Simulation summary

formula  space group  system  theory  remark  result  lab value
cubic ordered BaZr0.5Ti0.5O3  Fm-3m  neutral Va_{Zr} defect, 40-atom cell  DFT (PBE)  doubtful: the moment doesn't fit the electron count, so bands are partly filled on this k-mesh  calculated largest spacing between adjacent energy levels near the Fermi level 2.219 eV; calculated E_gap (HOMO-LUMO) 0.000 eV  undoped BaZr0.5Ti0.5O3 (alloy, Pm-3m): band gap 3.3 eV (diffuse reflectance)
rocksalt caesium iodide  -  -  DFT-LDA  -  average volume per atom 52.1 Å3/atom  CsI (Pm-3m): volume 47.62 Å³/atom (diffraction)
Cd6TeSSe4  Cm  -  MACE-MPA-0 (machine-learned potential)  -  transverse sound velocity v_t of the polycrystalline aggregate 1.615 km/s; Debye characteristic temperature from elastic data 172.8 K  -
brannerite-type CdV2O6  C2/m  (010) surface, 3.5 Å film  PET-OMat-S (machine-learned potential)  -  γ_surf 0.46 J/m^2  -
trigonal ordered Al0.125Ga0.875N  P3m1  -  DFT-LDA  doubtful: it includes the strain energy of another functional's geometry  mixing enthalpy with respect to P63mc GaN and P63mc AlN 2.001 meV per atom  -
orthorhombic ordered Sn0.5Ge0.5O2  P2_12_12  -  DFT (PBE)  -  calculated VBM–CBM gap 1.03 eV  -
alpha-Al2O3  R-3c  -  DFT (PBE)  -  formation energy from the elements -2.98 eV per atom  formation enthalpy -1675.7 kJ/mol (corundum, single crystal, 298.15 K, combustion calorimetry)
GaSe (gallium monoselenide)  -  Fe_{Ga} defect in a sheet, 1 in 18  DFT (PBEsol)  -  cell parameter a 3.767 Å; separation of the outermost nuclei along the surface normal 4.869 Å; average of the 4 shortest interatomic distances from the doping site 2.349 Å; per-atom area change ΔA/A_0 0.631 %  -
orthorhombic FeNbO4 (ferric niobate)  Cmmm  (1 0 0)-oriented surface, 13.0 Å film  revPBE  not the ground state  magnetic moment per atom 0.75 μB/atom  -
monoclinic K2BiSbTe4  C2/m  (0 1 0)-oriented surface, 6.7 Å film  DFT (PBEsol)  -  γ_surf 0.43 J/m^2  -
tetragonal BaCdAsF  P4/nmm  -  rSCAN  -  calculated VBM–CBM gap 1.29 eV  -
rhombohedral PtHg2GaPb2  R-3m  Ge_{Ga} defect, 1 in 4  DFT (PBE)  -  density of electronic states g(E) within roughly 0.4 eV on either side of the Fermi level 0.399 states/eV per atom  -
hexagonal MnCo  P-6m2  (11-20)-oriented surface, 8.5 Å film  r2SCAN meta-GGA  doubtful  γ_surf 3.73 J/m^2  -
tetragonal TiCu  P4/mmm  -  DFT (PBEsol)  -  density of electronic states g(E) within roughly 0.2 eV on either side of the Fermi level 1.047 states/eV per atom; mean Fermi velocity ⟨v_F⟩ 4.237 10⁵ m/s  -
wurtzite zinc monosulfide  -  (10-10)-oriented surface, 9.7 Å film  revPBE+D3  -  calculated VBM–CBM gap 2.65 eV  bulk ZnS (2H, P63mc): band gap 3.91 eV (2 K, gap at Gamma)
1T-TiSe2  P-3m1  sheet, 5 layers  r2SCAN+rVV10  -  workfunction 5.51 eV  -